Calculated properties

[MACE-MPA-0 (machine-learned potential)] PtPdSi2 [Pmn21]: volume = 15 Å³ per atom
[MACE-MPA-0 (machine-learned potential)] O6 Pb1 Sr2 Ti1 [Amm2, no. 38], under 6 GPa pressure: volume = 14 Å³ per atom
[DFT-PBE] cesium tin(IV) iodide (Cs2SnI6) [Fm-3m, no. 225], -2.25% [111] uniaxial strain: volume = 48 Å³ per atom; vs experiment: unstrained Cs2SnI6 (Fm-3m): volume 43.67 Å³/atom (293 K, diffraction)
[DFT (LDA)] potassium hexachlorostannate (K2SnCl6) [Fm-3m, no. 225]: volume = 25 Å³ per atom; vs experiment: volume 27.64 Å³/atom (diffraction)